[LDA] SiGa in I-4m2: cell volume per atom = 16 A^3/atom
[SCAN] Pb2TiSnO6 in P4/mmm: cell volume per atom = 13 A^3/atom
[PBE] rocksalt SnSe in Fm-3m: cell volume per atom = 28 A^3/atom; vs measured: volume 27.27 Å³/atom (diffraction)
[SevenNet-l3i5+D3(BJ) (machine-learned potential)] LiCdN in P21/c: cell volume per atom = 13 A^3/atom
[LDA] ordered Sn0.125Si0.375Ge0.5 in Cm, -0.8% (001) biaxial strain: cell volume per atom = 22 A^3/atom
[PET-OMAD-S (machine-learned potential)] Sn2Ge3SiN8 in Cm, -2.4% uniaxial strain along [001]: cell volume per atom = 11 A^3/atom
[PET-OMat-S (machine-learned potential)] Fe6CoPt in P4/mmm: cell volume per atom = 12 A^3/atom
[r2SCAN+SOC] 4H-GeC, initial symmetry P63mc, configuration 2: cell volume per atom = 12 A^3/atom
[PBE] K2BaSi4 in Ima2, +2.4% [010] uniaxial strain: cell volume per atom = 31 A^3/atom
[PET-MAD-S 1.6 (machine-learned potential)] AlTaO4 in C2/m: cell volume per atom = 12 A^3/atom; vs measured: volume 11.73 Å³/atom (diffraction)
[PET-OMAD-S (machine-learned potential)] Al7Ga2P3As6 in Cm: cell volume per atom = 22 A^3/atom
[PET-OMAD-S (machine-learned potential)] ordered ScGa0.5Al0.5 in Cmmm: cell volume per atom = 18 A^3/atom